First-principles data

| formula | space group | case | experiment | functional | remark | result |
|---|---|---|---|---|---|---|
| Hf3Ge3N8 | Imm2, no. 44 | - | - | HSE06@PBE | - | calculated band gap E_g 1.8 eV |
| PbBeS2 | R-3m | - | - | GGA-PBEsol | without LO-TO splitting | highest Γ-point phonon frequency 326 1/cm |
| HfSi2O6 | C222, no. 21 | - | - | HSE03 | - | calculated band gap E_g 6.4 eV |
| CdZnSSe | Pmc21, no. 26 | - | - | GGA-PBEsol | without LO-TO splitting | highest Γ-point phonon frequency 283 1/cm |
| B2PAs | Pm, no. 6 | - | - | DFT-LDA | - | volume 12 Å3/atom |
| YScAlInN4 | Cm, no. 8 | -1.2% [001] uniaxial strain | - | GGA-PBE | - | volume 12 Å3/atom |
| AgCuHgI4 | P222 | - | - | GFN1-xTB (tight binding) | doubtful | conduction-band effective mass 0.27 mₑ |
| GaAl4P5 | I-4m2, no. 119 | (001) in-plane biaxial strain of +0.5% | - | GGA-PBE | - | lowest optical phonon frequency at Γ (imaginary shown as negative) 89.85 1/cm; orientationally averaged electronic relative permittivity ε_r,∞ 8.627; isotropically averaged refractive index n(λ → ∞) 2.937 |
| Sr4PtO6 | R-3c, no. 167 | +2% [1-100] uniaxial strain | - | GGA-PBEsol | - | average lateral strain -0.545 % |
| GeO2 | P6322, no. 182 | - | GeO2 (P42/mnm): volume 9.20 Å³/atom (diffraction) | r²SCAN+D3(BJ) | - | volume 17 Å3/atom |
| HfSnS2Se2 | P3m1, no. 156 | (0001) in-plane biaxial strain of +1% | - | rev-vdW-DF2 | - | calculated band gap E_g 0.3 eV |
| ScInO3 | R3c, no. 161 | pressurized to 12 GPa | - | GGA-PBEsol | - | a-axis length 5.331 angstrom; unit-cell parameter c 13.97 angstrom; mass per unit volume 6.018 g/cc; mean nearest-neighbour distance 2.034 angstrom; minimum distance from Sc to its nearest neighbors 2.021 angstrom; largest Sc–ligand distance in the first coordination shell 2.147 angstrom |